At the MACE-MPA-0 (machine-learned potential) level, ZrNbSiN (R3m, rhombohedral) (remark: without LO-TO splitting) shows a maximum zone-center phonon frequency (no LO-TO splitting) of 378 cm⁻¹.
At the PET-OMAD-S (machine-learned potential) level, Sn₂SbI (P6̄m2, hexagonal) (remark: without LO-TO splitting) shows a maximum zone-center phonon frequency (no LO-TO splitting) of 143 cm⁻¹.
According to r²SCAN, SrMg (Pm-3m) (remark: without LO-TO splitting) has a maximum zone-center phonon frequency (no LO-TO splitting) of 171 cm⁻¹.
According to GFN1-xTB (tight binding), a 2D slab of ZrS₂ (remark: without LO-TO splitting) has a maximum zone-center phonon frequency (no LO-TO splitting) of 283 cm⁻¹.
At the RPBE level, wurtzite GaAs (-1.5% biaxial strain in the (0001) plane) (remark: without LO-TO splitting) shows a maximum zone-center phonon frequency (no LO-TO splitting) of 256 cm⁻¹. Measurements on GaAs (P63mc) find a highest zone-centre phonon of 267 cm⁻¹ (nanostructure, Raman scattering at room temperature).
According to MACE-MPA-0 (machine-learned potential), In₃Li₅O₄ (C2/m, monoclinic) (remark: doubtful: it relaxed to a cell whose proportions differ from the given one's by over 8%; without LO-TO splitting) has a maximum zone-center phonon frequency (no LO-TO splitting) of 945 cm⁻¹.
According to PBEsol, CaSc₂ZrO₆ (P4/mmm, tetragonal) (remark: without LO-TO splitting) has a maximum zone-center phonon frequency (no LO-TO splitting) of 802 cm⁻¹.
According to rev-vdW-DF2, HfSSe (P3m1, trigonal) (+3% biaxial strain in the (0001) plane) (remark: without LO-TO splitting) has a maximum zone-center phonon frequency (no LO-TO splitting) of 276 cm⁻¹.
At the PBE level, MgAl₂O₄ (Imma, orthorhombic) (-1.2% biaxial strain in the (010) plane) (remark: without LO-TO splitting) shows a maximum zone-center phonon frequency (no LO-TO splitting) of 749 cm⁻¹. Measurements on unstrained MgAl2O4 (cubic spinel, Fd-3m) find a highest zone-centre phonon of 782 cm⁻¹ (single crystal, Raman spectroscopy).
According to MACE-MPA-0 (machine-learned potential), Pb₃Hg₂Te₅ (C2/m, monoclinic) (remark: without LO-TO splitting) has a maximum zone-center phonon frequency (no LO-TO splitting) of 97 cm⁻¹.
At the r²SCAN level, C (Fd3̄m, cubic) (-1.5% biaxial strain in the (001) plane) (remark: without LO-TO splitting) shows a maximum zone-center phonon frequency (no LO-TO splitting) of 1363 cm⁻¹. Experiment gives unstrained C (diamond, Fd-3m) a highest zone-centre phonon of 1332 cm⁻¹ (single crystal, Raman).
According to PBEsol, YTaO₄ (I4̄m2, tetragonal) (remark: without LO-TO splitting) has a maximum zone-center phonon frequency (no LO-TO splitting) of 708 cm⁻¹. Experiment gives YTaO4 (C2/c) a highest zone-centre phonon of 825 cm⁻¹ (powder, Raman at room temperature).
At the Stillinger-Weber (force field) level, ordered Hg₀.₈Zn₀.₂S (I4̄m2, tetragonal) (remark: without LO-TO splitting) shows a maximum zone-center phonon frequency (no LO-TO splitting) of 430 cm⁻¹.
At the MACE-MPA-0 (machine-learned potential) level, ordered TiSi₀.₂₅Ge₀.₇₅ (Cm, monoclinic) (remark: without LO-TO splitting) shows a maximum zone-center phonon frequency (no LO-TO splitting) of 318 cm⁻¹.
According to EAM (force field), hcp Al (P6₃/mmc, hexagonal) (+1% biaxial strain in the (0001) plane) (remark: without LO-TO splitting) has a maximum zone-center phonon frequency (no LO-TO splitting) of 298 cm⁻¹.
At the PBE+D3(BJ) level, TiPI (P3m1, trigonal) (remark: without LO-TO splitting) shows a maximum zone-center phonon frequency (no LO-TO splitting) of 357 cm⁻¹.
According to SevenNet-l3i5 (machine-learned potential), LiCo₂Tl (P6₃/mmc, hexagonal) (remark: without LO-TO splitting) has a maximum zone-center phonon frequency (no LO-TO splitting) of 324 cm⁻¹.
At the PET-OMat-S (machine-learned potential) level, CrBC (P6̄m2, hexagonal) (remark: without LO-TO splitting) shows a maximum zone-center phonon frequency (no LO-TO splitting) of 1077 cm⁻¹.
At the WC level, rock salt ScSe (Fm3̄m, cubic) (remark: without LO-TO splitting) shows a maximum zone-center phonon frequency (no LO-TO splitting) of 239 cm⁻¹.
At the MACE-MPA-0+D3(BJ) (machine-learned potential) level, wurtzite AlP (P63mc) (-1.2% biaxial strain in the (11-20) plane) (remark: without LO-TO splitting) shows a maximum zone-center phonon frequency (no LO-TO splitting) of 424 cm⁻¹.
At the PET-OMat-S (machine-learned potential) level, ordered AlAs₀.₅Sb₀.₅ (R3m, rhombohedral) (+1.2% shear strain between [0001] and [1-100]) (remark: without LO-TO splitting) shows a maximum zone-center phonon frequency (no LO-TO splitting) of 349 cm⁻¹.
According to PBEsol, tetragonal PbTiO3 (P4mm) (-1.5% biaxial strain in the (110) plane) (remark: without LO-TO splitting) has a maximum zone-center phonon frequency (no LO-TO splitting) of 633 cm⁻¹. As measured, unstrained PbTiO3 (tetragonal, P4mm) has a highest zone-centre phonon of 794 cm⁻¹ (single crystal, A1(LO3) mode, Raman).
At the PBEsol level, ordered Mg₀.₂₅Zn₀.₇₅O (P4̄m2, tetragonal) (+4.5% uniaxial strain along [110], other dimensions held) (remark: without LO-TO splitting) shows a maximum zone-center phonon frequency (no LO-TO splitting) of 555 cm⁻¹.
According to PET-OMat-S (machine-learned potential), Mg2Cd2TeSe3 (R3m) (on the lattice of Mg2Zn2TeSe3) (remark: without LO-TO splitting) has a maximum zone-center phonon frequency (no LO-TO splitting) of 351 cm⁻¹.
At the LDA level, a 2D slab of MoS₂ (remark: without LO-TO splitting) shows a maximum zone-center phonon frequency (no LO-TO splitting) of 478 cm⁻¹.
According to PBEsol+D3, S (P3₂21, trigonal) (remark: without LO-TO splitting) has a maximum zone-center phonon frequency (no LO-TO splitting) of 447 cm⁻¹. In the lab, S (orthorhombic (rhombic), Fddd) shows a highest zone-centre phonon of 477 cm⁻¹ (100 K, Raman-active Ag internal mode, Raman scattering).
At the LDA level, PtS2 (P-3m1) (-1% biaxial strain in the (0001) plane) (remark: without LO-TO splitting) shows a maximum zone-center phonon frequency (no LO-TO splitting) of 355 cm⁻¹. Measurements on PtS2 (P-3m1) find a highest zone-centre phonon of 343 cm⁻¹ (film, Raman).
According to GFN1-xTB (tight binding), In2PAs (P-4m2) (+1.2% shear strain between [110] and [001]) (remark: without LO-TO splitting) has a maximum zone-center phonon frequency (no LO-TO splitting) of 327 cm⁻¹.
At the PBE level, half-Heusler TiNiSi (+0.8% uniaxial strain along [111]) (remark: without LO-TO splitting) shows a maximum zone-center phonon frequency (no LO-TO splitting) of 328 cm⁻¹.
According to PBEsol, Ti₃Sn (Pm3̄m, cubic) (remark: without LO-TO splitting) has a maximum zone-center phonon frequency (no LO-TO splitting) of 240 cm⁻¹.
At the PBEsol level, BaTiO3 (Amm2) (-1.5% uniaxial strain along [001]) (remark: without LO-TO splitting) shows a maximum zone-center phonon frequency (no LO-TO splitting) of 503 cm⁻¹. As measured, unstrained BaTiO3 (Amm2) has a highest zone-centre phonon of 532 cm⁻¹ (Raman scattering).
According to MACE-MPA-0 (machine-learned potential), TiCo₆Si₂Ge₄ (P6̄m2, hexagonal) (remark: without LO-TO splitting) has a maximum zone-center phonon frequency (no LO-TO splitting) of 396 cm⁻¹.